DFT-PBEsol run on Cs2RbMg3H9 (#166) finished: mean clamped-ion dielectric constant = 3.746, zero-frequency electronic refractive index (directional average) = 1.935, birefringence (ne − no) = 0.020
GAM run on alpha-germanium nitride finished: mean clamped-ion dielectric constant = 4.862, zero-frequency electronic refractive index (directional average) = 2.205, birefringence (ne − no) = -0.009; vs observed: Ge3N4 (Fd-3m): refractive index = 2.4 (Brillouin scattering combined with laser ultrasonics)
DFT-r2SCAN run on 2H-BaNiO3 (P63/mmc), +3% biaxial strain in the (0001) plane, other dimensions held finished: mean clamped-ion dielectric constant = 5.359, zero-frequency electronic refractive index (directional average) = 2.315
DFT-r2SCAN run on Rb2AuAgTe2 (#12), on the lattice of Rb2AuAgSe2 finished: mean clamped-ion dielectric constant = 5.176, zero-frequency electronic refractive index (directional average) = 2.275
r2SCAN+D3(BJ) run on Ba4RhAsBrCl (#10) (remark: doubtful) finished: mean clamped-ion dielectric constant = 6.504, zero-frequency electronic refractive index (directional average) = 2.550
SOGGA run on orthorhombic perovskite MgTiO3 (Pnma) finished: mean clamped-ion dielectric constant = 6.275, zero-frequency electronic refractive index (directional average) = 2.505; vs observed: MgTiO3 (geikielite (hexagonal), R-3): refractive index = 2.19 (mean index)
DFT-PBEsol run on LiIrSe2 (#164) (remark: doubtful) finished: mean clamped-ion dielectric constant = 16.65, zero-frequency electronic refractive index (directional average) = 4.081
DFT-r2SCAN run on NaMgBN2 (I-4m2) finished: mean clamped-ion dielectric constant = 2.911, zero-frequency electronic refractive index (directional average) = 1.706, birefringence (ne − no) = 0.203
DFT-r2SCAN run on K3InBr4 (I4/mmm) finished: mean clamped-ion dielectric constant = 3.210, zero-frequency electronic refractive index (directional average) = 1.792
GAM run on Na2TlInI4 (#10) finished: mean clamped-ion dielectric constant = 4.433, zero-frequency electronic refractive index (directional average) = 2.106
r2SCAN+D3(BJ) run on ordered Rb0.8K0.2H (#166), -1% biaxial strain in the (0001) plane finished: mean clamped-ion dielectric constant = 2.643, zero-frequency electronic refractive index (directional average) = 1.626, birefringence (ne − no) = 0.002
PBEsol+D3(BJ)-ATM run on RbMgH2F (#123) finished: mean clamped-ion dielectric constant = 3.163, zero-frequency electronic refractive index (directional average) = 1.778, birefringence (ne − no) = -0.092
DFT-r2SCAN run on Fr2Tl3InCl6 (#38) finished: mean clamped-ion dielectric constant = 3.341, zero-frequency electronic refractive index (directional average) = 1.828
DFT-PBEsol run on SrZnAs (#12) (remark: doubtful) finished: mean clamped-ion dielectric constant = 12.99, zero-frequency electronic refractive index (directional average) = 3.604
DFT-r2SCAN run on RbAgSi2 (P4/mmm) (remark: doubtful) finished: mean clamped-ion dielectric constant = 4.619, zero-frequency electronic refractive index (directional average) = 2.149
SG4 run on RbIBrCl (R3m) finished: mean clamped-ion dielectric constant = 3.510, zero-frequency electronic refractive index (directional average) = 1.873, birefringence (ne − no) = 0.533
DFT-r2SCAN run on sodium lutetium sulfide (#166) finished: mean clamped-ion dielectric constant = 4.834, zero-frequency electronic refractive index (directional average) = 2.199, birefringence (ne − no) = -0.281
r2SCAN+D3(BJ)-ATM run on K2Li2SnTe4 (C222) (remark: doubtful) finished: mean clamped-ion dielectric constant = 5.351, zero-frequency electronic refractive index (directional average) = 2.313
DFT-PBEsol run on calcium metavanadate (#12) finished: mean clamped-ion dielectric constant = 3.939, zero-frequency electronic refractive index (directional average) = 1.985
DFT-PBEsol run on AgAu2TeSe3Cl (#8) (remark: doubtful) finished: mean clamped-ion dielectric constant = 13.65, zero-frequency electronic refractive index (directional average) = 3.694
r2SCAN+D3(BJ) run on Fr2AsOF5 (I4mm) finished: mean clamped-ion dielectric constant = 2.169, zero-frequency electronic refractive index (directional average) = 1.473, birefringence (ne − no) = 0.002
DFT-PBEsol run on ordered Mg0.5Zn0.5S (#122) finished: mean clamped-ion dielectric constant = 4.982, zero-frequency electronic refractive index (directional average) = 2.232, birefringence (ne − no) = 0.018
DFT-PBEsol run on Cs2Sn2O3 (#166) (remark: doubtful) finished: mean clamped-ion dielectric constant = 5.292, zero-frequency electronic refractive index (directional average) = 2.300
DFT-PBEsol run on Be4IrAl (#216) (remark: doubtful) finished: mean clamped-ion dielectric constant = 17.75, zero-frequency electronic refractive index (directional average) = 4.213